Within r2SCAN+U+rVV10, CuVO(SeO3)2 (P21/c) is found to have a net magnetic moment μ of 0.00 μ_B/atom.
Within DFT (r2SCAN), ordered Sc4.5Al1.5N (P-3m1, #164) (remark: the magnetic order is undecided) is found to have a net magnetic moment μ of 0.13 μ_B/atom.
Within DFT (r2SCAN), BaSiP2 (I-42d) is found to have a net magnetic moment μ of 0.00 μ_B/atom.
Cd2Si2AsP3 (C2) was studied in hybrid DFT (HSE06), where its net magnetic moment μ equals 0.00 μ_B/atom.
Within r2SCAN+rVV10, KBaTa2O6 (Fm-3m, #225) is found to have a net magnetic moment μ of 0.00 μ_B/atom.
Within DFT (r2SCAN), Ta4BeGe (P4/mcc, #124) is found to have a net magnetic moment μ of 0.00 μ_B/atom.
Mg17GaAl11 (Cm, #8) was studied in DFT (r2SCAN), where its net magnetic moment μ equals 0.00 μ_B/atom.
Within DFT (r2SCAN), Ba9Y2Si6O24 (R-3) is found to have a net magnetic moment μ of 0.00 μ_B/atom.
Within DFT (PBEsol), eta-carbide-type Zr3Zn3O is found to have a net magnetic moment μ of 0.00 μ_B/atom.
Co3Sn2S2 (R-3m) was studied in DFT (r2SCAN) (remark: the magnetic order is undecided), where its net magnetic moment μ equals 0.14 μ_B/atom. Experiment gives Co3Sn2S2 (R-3m) a saturation moment per atom of 0.1243 μB (powder, magnetisation).
Within r2SCAN+U+rVV10, LiTiVO4 (Imma, #74) is found to have a net magnetic moment μ of 0.00 μ_B/atom.
Within DFT (r2SCAN), MgAl10O16 (R3m) is found to have a net magnetic moment μ of 0.00 μ_B/atom.
Within r2SCAN+rVV10, Mg4RhAg3 (P4/mmm, #123) is found to have a net magnetic moment μ of 0.00 μ_B/atom.
Within r2SCAN+rVV10, vanadium arsenide (P6_3/mmc, #194) is found to have a net magnetic moment μ of 0.00 μ_B/atom.
Co2ZnSi (P4/mmm, #123) was studied in DFT (r2SCAN), where its net magnetic moment μ equals 0.00 μ_B/atom.
Within DFT (r2SCAN), RhSn2 (I4/mcm, #140) is found to have a net magnetic moment μ of 0.00 μ_B/atom.
Mn2Fe3Ga3 (Cmmm) was studied in DFT (r2SCAN), where its net magnetic moment μ equals 1.62 μ_B/atom.
Within r2SCAN+rVV10, LaCoGe3 (I4mm) is found to have a net magnetic moment μ of 0.00 μ_B/atom.
SrSn (Cmcm, #63) was studied in r2SCAN+rVV10, where its net magnetic moment μ equals 0.00 μ_B/atom.
BiP5 (P2_1/m, #11) was studied in r2SCAN+rVV10, where its net magnetic moment μ equals 0.00 μ_B/atom.
ZnInGeAs3 (C222_1, #20) was studied in DFT (r2SCAN), where its net magnetic moment μ equals 0.00 μ_B/atom.
Within DFT (r2SCAN), HfTaTe (P4/nmm, #129) is found to have a net magnetic moment μ of 0.00 μ_B/atom.
Within DFT (r2SCAN), TaMoB3 (Cmcm, #63) is found to have a net magnetic moment μ of 0.00 μ_B/atom.
Hf4Rh5Ir (Cmmm, #65) was studied in DFT (r2SCAN), where its net magnetic moment μ equals 0.00 μ_B/atom.
Within DFT (r2SCAN), In6Al7 (R-3m, #166) is found to have a net magnetic moment μ of 0.00 μ_B/atom.
Within r2SCAN+rVV10, SrMg4Ag2 (P4_2/mnm, #136) is found to have a net magnetic moment μ of 0.00 μ_B/atom.
Ca2Si5N8 (Cc, #9) was studied in DFT (r2SCAN), where its net magnetic moment μ equals 0.00 μ_B/atom.
Within DFT (r2SCAN), LiHf4N5 (I4/m, #87) is found to have a net magnetic moment μ of 0.00 μ_B/atom.
Zr3Cu4Ge2 (P-62m) was studied in r2SCAN+rVV10, where its net magnetic moment μ equals 0.00 μ_B/atom.
Within DFT (r2SCAN), zinc pyrovanadate (Fd-3m, #227) is found to have a net magnetic moment μ of 0.00 μ_B/atom.
ordered Mg0.2Zn0.8O (I-4m2, #119) was studied in r2SCAN+rVV10, where its net magnetic moment μ equals 0.00 μ_B/atom.
Ag4HgGe2S7 (Cc, #9) was studied in hybrid DFT (HSE06), where its net magnetic moment μ equals 0.00 μ_B/atom.